Computed values

Calculations on InGa$_6$As$_7$ (space group I-4m2) with GW (G0W0 from r²SCAN) yield a calculated band gap of 1.25 eV. With HSE06, we obtain for LaAg (space group Pm-3m) (using the LaIn cell parameters) a calculated band gap of 0.00 eV. Measurements on unstrained LaAg (Pm-3m) find a band gap of 0 eV (a metal, no gap). Calculations on Cd$_4$MgSe$_4$Te (space group Imm2) with r2SCAN yield a lowest ω$_{opt}$(Γ) (< 0 if imaginary) of 32.68 cm⁻¹. With r²SCAN+rVV10, we obtain for Bi4S3OCl4 (space group P3m1) a heat of formation of -0.88 eV/atom.